Calculated properties

Q: What does LDA give for AgSbO3 [C2/m]?
A: The volume is 13.7 Å³ per atom.
In experiments on AgSbO3 (Fd-3m), the volume is 13.44 Å³/atom (298 K, diffraction).

Task: estimate the vdW-DF3-opt1 result for SnGe [P-3m1] (remark: without LO-TO splitting).
Answer: highest zone-center phonon frequency 232 cm⁻¹

Q: What does HSE12s give for TaNb2Mo [Immm]?
A: The computed band gap is 0.00 eV.

Task: estimate the GGA-PBEsol result for SrCaAl2 [Amm2].
Answer: lattice constant a 4.582 Å, lattice constant b 3.996 Å, lattice constant c 12.49 Å, density 2.638 g/cm³ and mean distance to the nearest neighbour 2.993 Å

Task: estimate the r²SCAN result for LiAlSe2 [I4/mcm].
Answer: computed smallest direct gap 3.542 eV
In experiments on LiAlSe2 (Pna21), the band gap is 3.6 eV (powder, optical band gap).

Q: What does LDA give for CaMg5N2Bi2 [I4/mmm]?
A: The mean electron effective mass is 0.08 electron masses.

Q: What does HSE06 give for HfSnO4 [Cmmm]?
A: The computed smallest direct gap is 4.119 eV.

Q: What does GGA-PBEsol give for BaSrMgIn [F-43m]?
A: The volume is 35.2 Å³ per atom.

Q: What does vdW-DF-cx give for BaNiSn3 [I4mm] (-2% equibiaxial strain in (001))?
A: The density of states within about 0.2 eV of the Fermi level is 0.335 states/eV per atom, the energy relative to the unstrained cell is 8.067 meV/atom and the mean in-plane stress, positive in tension is -2.658 GPa.

Q: What does r²SCAN give for In2Al3As5 [R3m]?
A: The volume is 25.0 Å³ per atom.

Q: What does PET-OMat-S (machine-learned potential) give for Zn2Ni3Si [R-3m]?
A: The volume is 12.4 Å³ per atom.

Task: estimate the LDA result for In3Ga [I4/mmm].
Answer: density of states within about 0.2 eV of the Fermi level 0.419 states/eV per atom

Q: What does r²SCAN give for WC-type ZrSe?
A: The formation energy is -1.56 eV per atom.

Task: estimate the HSE06 result for MgZn4S3Se2 [R3m].
Answer: computed band gap 2.68 eV

Q: What does rVV10 give for SnCl3 [R-3]?
A: The lowest optical phonon at the zone centre (negative if imaginary) is 32.76 cm⁻¹.

Q: What does HSE06 give for Cs2PtP2 [Cmcm]?
A: The mean electron effective mass is 0.64 electron masses.